{"compound": "tetragonal SiS2", "space_group": "I-42d, tetragonal", "method": "mBEEF", "theoretical widest gap near the Fermi level [eV]": 3.857, "theoretical gap between filled and empty levels [eV]": 3.857}
{"compound": "rhombohedral Y3InO6 (yttrium indium oxide)", "space_group": "R-3, rhombohedral", "system": "In-site Zn (site 2 of 2), sublattice concentration 1/4", "method": "HSE06", "theoretical widest gap near the Fermi level [eV]": 4.535, "theoretical gap between filled and empty levels [eV]": 0.522, "net spin moment of the cell [μB]": 1, "largest spin moment on one atom [μB]": 0.126, "measured": "Y1.5In0.5O3 (alloy, Ia-3): band gap = 4.7 eV (film, UV-vis transmission)"}